| crystal | symmetry | method | result | expt. |
|---|---|---|---|---|
| wurtz-stannite AgCd2GaSe4 | Pmn21 | HSE06 with spin-orbit coupling | HSE06 band-gap energy (SOC included) 1.53 eV; HSE06 valence-band split-off energy 0.337 eV; valence-band-edge spin splitting calculated with HSE06 0.000 meV; Rashba spin-orbit coupling parameter at the top of the valence band in HSE06 0.16 eV Å; fraction of the valence-band-edge spin texture along a single axis (HSE06) 98 %; overall weight of one spin axis in the VB-edge spin texture with the HSE06 hybrid functional 97 % | band gap 1.7 eV (293 K, optical absorption edge) |
| orthorhombic CaCs2GeI6 | Amm2 | HSE06 with spin-orbit coupling | HSE06 band-gap energy (SOC included) 1.91 eV; valence-band-edge spin splitting calculated with HSE06 4 meV; Rashba spin-orbit coupling parameter at the top of the valence band in HSE06 0.28 eV Å; fraction of the valence-band-edge spin texture along a single axis (HSE06) 100 %; overall weight of one spin axis in the VB-edge spin texture with the HSE06 hybrid functional 100 %; HSE06 spin-splitting energy ΔE at the CBM 10 meV | - |
| orthorhombic WTa2Bi2K2O12 | Aea2 | HSE06 with spin-orbit coupling | HSE06 band-gap energy (SOC included) 1.88 eV; valence-band-edge spin splitting calculated with HSE06 0.000 meV; HSE06 spin-splitting energy ΔE at the CBM 140 meV; α_R (CBM, HSE06) 0.85 eV Å; Rashba contribution to the spin texture at the conduction band edge (HSE06) 50 %; HSE06 single-axis weight of the spin polarisation at the bottom of the conduction band 100 % | - |
| Tl2PbGeI6 | R3 | HSE06 with spin-orbit coupling | HSE06 band-gap energy (SOC included) 1.42 eV; valence-band-edge spin splitting calculated with HSE06 0.000 meV; Rashba spin-orbit coupling parameter at the top of the valence band in HSE06 0.11 eV Å; fraction of the valence-band-edge spin texture along a single axis (HSE06) 40 %; overall weight of one spin axis in the VB-edge spin texture with the HSE06 hybrid functional 40 %; conduction-band split-off energy (HSE06) 0.848 eV | - |
| Cd2IBr3 | Pmn21 | HSE06 with spin-orbit coupling | HSE06 band-gap energy (SOC included) 2.54 eV; valence-band-edge spin splitting calculated with HSE06 94 meV; Rashba spin-orbit coupling parameter at the top of the valence band in HSE06 1.07 eV Å; fraction of the valence-band-edge spin texture along a single axis (HSE06) 100 %; overall weight of one spin axis in the VB-edge spin texture with the HSE06 hybrid functional 100 %; HSE06 spin-splitting energy ΔE at the CBM 2 meV | - |
| tetragonal Tl2O | P4_2/mnm | HSE06 with spin-orbit coupling | HSE06 band-gap energy (SOC included) 0.72 eV; valence-band-edge spin splitting calculated with HSE06 0.000 meV; Rashba spin-orbit coupling parameter at the top of the valence band in HSE06 0.00 eV Å; HSE06 spin-splitting energy ΔE at the CBM 0.000 meV; α_R (CBM, HSE06) 0.00 eV Å; valley splitting at the valence band maximum (HSE06) 0.000 meV | - |
| hexagonal Tl3OCl | P6_3/mmc | HSE06 with spin-orbit coupling | HSE06 band-gap energy (SOC included) 1.96 eV; valence-band-edge spin splitting calculated with HSE06 0.000 meV; Rashba spin-orbit coupling parameter at the top of the valence band in HSE06 0.00 eV Å; HSE06 spin-splitting energy ΔE at the CBM 0.000 meV; α_R (CBM, HSE06) 0.00 eV Å; valley splitting at the valence band maximum (HSE06) 0.000 meV | - |
| orthorhombic SnPtSe | Pca2_1 | HSE06 with spin-orbit coupling | HSE06 band-gap energy (SOC included) 0.71 eV; valence-band-edge spin splitting calculated with HSE06 41 meV; HSE06 spin-splitting energy ΔE at the CBM 69 meV; valley splitting at the valence band maximum (HSE06) 41 meV; HSE06 lowest direct band gap minus fundamental band gap, both including spin–orbit coupling 0.46 eV | - |